{"formula": "Al2RhTi", "sg": "I4/mmm", "case": "under an applied pressure of 4.5 GPa", "xc": "DFT (LDA)", "electronic density of states near the Fermi level (within about 0.2 eV) [states/eV per atom]": 1.028, "average vF [10⁵ m/s]": 2.008, "spin polarization near the Fermi level [%]": 67.34, "maximum site-projected spin moment [μ_B]": 0.893}
{"formula": "WGe2", "sg": "Fddd", "xc": "DFT-r2SCAN", "electronic density of states near the Fermi level (within about 0.2 eV) [states/eV per atom]": 0.424, "intraband plasma frequency ωp (isotropic average) [eV]": 3.992, "mean ρ0 × λ over crystal directions [10⁻¹⁶ Ω m²]": 16.21}
{"formula": "CuPdSb2", "sg": "P-3m1", "case": "at the lattice parameters of PdAuSb2", "xc": "r2SCAN+SOC", "electronic density of states near the Fermi level (within about 0.2 eV) [states/eV per atom]": 0.374, "average vF [10⁵ m/s]": 7.425}
{"formula": "PdSr", "sg": "R-3m", "case": "at the lattice parameters of SrCu", "xc": "DFT-PBEsol", "electronic density of states near the Fermi level (within about 0.2 eV) [states/eV per atom]": 0.693, "average vF [10⁵ m/s]": 2.691}
{"formula": "FeB2", "sg": "Pmmn", "case": "on the lattice of RuB2", "xc": "DFT-r2SCAN", "electronic density of states near the Fermi level (within about 0.2 eV) [states/eV per atom]": 0.298}
{"formula": "TaTiBa2O6", "sg": "Fm-3m", "xc": "DFT-r2SCAN", "electronic density of states near the Fermi level (within about 0.2 eV) [states/eV per atom]": 0.233, "GH [GPa]": 107.2, "Young's modulus (Voigt–Reuss–Hill average) [GPa]": 268.2, "single-crystal elastic constant C11 [GPa]": 322.6, "single-crystal elastic constant C12 [GPa]": 107.9, "single-crystal elastic constant C44 [GPa]": 107.1}
{"formula": "RuCoNiAl3", "sg": "P4mm", "case": "+2% biaxial strain in the (001) plane, other dimensions held", "xc": "DFT-PBEsol", "electronic density of states near the Fermi level (within about 0.2 eV) [states/eV per atom]": 0.419, "intraband plasma frequency ωp (isotropic average) [eV]": 3.958, "unscreened plasma energy in the basal plane [eV]": 4.226, "mean ρ0 × λ over crystal directions [10⁻¹⁶ Ω m²]": 16.13, "basal-plane ρλ [10⁻¹⁶ Ω m²]": 13.47, "out-of-plane (c-axis) ρλ product [10⁻¹⁶ Ω m²]": 26.70}
{"formula": "Cr5Ti", "sg": "C2/m", "xc": "HISS", "electronic density of states near the Fermi level (within about 0.2 eV) [states/eV per atom]": 0.416}
{"formula": "V3O4", "sg": "I4/mmm", "xc": "DFT-PBEsol", "remark": "doubtful", "electronic density of states near the Fermi level (within about 0.2 eV) [states/eV per atom]": 0.774, "spin polarization near the Fermi level [%]": 28.08, "maximum site-projected spin moment [μ_B]": 1.226}
{"formula": "MgPt3", "sg": "Cmmm", "xc": "rev-vdW-DF2", "electronic density of states near the Fermi level (within about 0.2 eV) [states/eV per atom]": 0.721, "average vF [10⁵ m/s]": 5.097, "GH [GPa]": 79.86, "Young's modulus (Voigt–Reuss–Hill average) [GPa]": 211.6, "Poisson's ratio (Hill)": 0.325, "polycrystalline longitudinal elastic wave velocity vl [km/s]": 4.324}
{"formula": "Sn2YCd", "sg": "P4/mmm", "xc": "DFT (LDA)", "electronic density of states near the Fermi level (within about 0.2 eV) [states/eV per atom]": 0.413, "average vF [10⁵ m/s]": 7.391}
{"formula": "AuLa3N3", "sg": "P4/mmm", "xc": "DFT-PBEsol", "electronic density of states near the Fermi level (within about 0.2 eV) [states/eV per atom]": 0.260, "GH [GPa]": 67.15, "Young's modulus (Voigt–Reuss–Hill average) [GPa]": 171.8, "single-crystal elastic constant C11 [GPa]": 201.2, "single-crystal elastic constant C12 [GPa]": 91.06, "single-crystal elastic constant C13 [GPa]": 72.06}
{"formula": "MoYB4", "sg": "P6/mmm", "xc": "DFT (LDA)", "electronic density of states near the Fermi level (within about 0.2 eV) [states/eV per atom]": 0.287}
{"formula": "GaZnPt", "sg": "P-62m", "xc": "DFT-HSE06", "electronic density of states near the Fermi level (within about 0.2 eV) [states/eV per atom]": 0.195}
{"formula": "ScHf2Pt3", "sg": "P4/mmm", "xc": "DFT-r2SCAN", "electronic density of states near the Fermi level (within about 0.2 eV) [states/eV per atom]": 0.719, "intraband plasma frequency ωp (isotropic average) [eV]": 5.784, "unscreened plasma energy in the basal plane [eV]": 6.317, "mean ρ0 × λ over crystal directions [10⁻¹⁶ Ω m²]": 8.761, "basal-plane ρλ [10⁻¹⁶ Ω m²]": 7.556, "out-of-plane (c-axis) ρλ product [10⁻¹⁶ Ω m²]": 12.87}
{"formula": "Mo6B3C", "sg": "Amm2", "case": "-1.5% equibiaxial strain in (001)", "xc": "r2SCAN+D3(BJ)-ATM+SOC", "electronic density of states near the Fermi level (within about 0.2 eV) [states/eV per atom]": 0.481, "total energy per atom referenced to zero strain [meV per atom]": 6.286, "average of the two in-plane principal stresses (tension taken as positive) [GPa]": -5.841}
{"formula": "Ni3Eu", "sg": "R-3m", "xc": "DFT-HSE06", "remark": "doubtful: the cells may be in different spin or electronic states, so their differences needn't come from the stated change", "electronic density of states near the Fermi level (within about 0.2 eV) [states/eV per atom]": 0.555}
{"formula": "FeS", "sg": "P4/nmm", "case": "+2% strain applied along the [100] axis", "xc": "r2SCAN+D3(BJ)", "electronic density of states near the Fermi level (within about 0.2 eV) [states/eV per atom]": 0.444, "average vF [10⁵ m/s]": 3.586, "total energy per atom referenced to zero strain [meV per atom]": 1.610, "uniaxial stress (+ tensile, − compressive) [GPa]": 1.831}
{"formula": "BaPdGaSi2", "sg": "I4mm", "xc": "DFT-HSE06", "electronic density of states near the Fermi level (within about 0.2 eV) [states/eV per atom]": 0.274, "GH [GPa]": 39.37, "Young's modulus (Voigt–Reuss–Hill average) [GPa]": 100.4, "single-crystal elastic constant C11 [GPa]": 126.7, "single-crystal elastic constant C12 [GPa]": 49.28, "single-crystal elastic constant C13 [GPa]": 50.73}
{"formula": "Al2YSi2", "sg": "C2/m", "xc": "DFT-r2SCAN", "electronic density of states near the Fermi level (within about 0.2 eV) [states/eV per atom]": 0.540, "intraband plasma frequency ωp (isotropic average) [eV]": 6.481, "mean ρ0 × λ over crystal directions [10⁻¹⁶ Ω m²]": 9.052}
{"formula": "Mn2CoGa", "sg": "P4mm", "xc": "DFT (LDA)", "electronic density of states near the Fermi level (within about 0.2 eV) [states/eV per atom]": 1.042, "average vF [10⁵ m/s]": 1.646, "spin polarization near the Fermi level [%]": 30.71, "maximum site-projected spin moment [μ_B]": 2.808}
{"formula": "PbGe", "sg": "Cm", "xc": "DFT (LDA)", "electronic density of states near the Fermi level (within about 0.2 eV) [states/eV per atom]": 0.319}
{"formula": "Au3Pd", "sg": "Pmm2", "xc": "r2SCAN+rVV10+SOC", "electronic density of states near the Fermi level (within about 0.2 eV) [states/eV per atom]": 0.320, "average vF [10⁵ m/s]": 9.161}
{"formula": "hcp Co", "case": "-2% strain applied along the [1-100] axis", "xc": "PBEsol+SOC", "electronic density of states near the Fermi level (within about 0.2 eV) [states/eV per atom]": 0.871, "maximum site-projected spin moment [μ_B]": 1.570, "highest atom-resolved orbital moment mL in absolute value [μ_B]": 0.069, "experiment": "unstrained Co (P63/mmc): ordered moment = 1.71 μB (powder, for Co)"}